Within PBEsol, Ti3Pt in Cmcm is found to have an atomic volume of 16.3 Å3/atom. When Ti3Pt (Pm-3n) is measured, the volume is 15.91 Å³/atom (diffraction).

Within HSE12s, SrCa$_{3}$Rh$_{2}$Ag$_{2}$N$_{2}$ in Fmmm is found to have a density of states N(E) averaged over approximately E$_{F}$ ± 0.2 eV of 0.352 states/eV per atom, a VRH shear modulus G of 39.89 GPa, a VRH Young's modulus of 101.6 GPa, a ν$_{H}$ of 0.273, a longitudinal sound speed in the polycrystalline material of 4.858 km s⁻¹ and a shear sound speed (polycrystalline) of 2.713 km s⁻¹.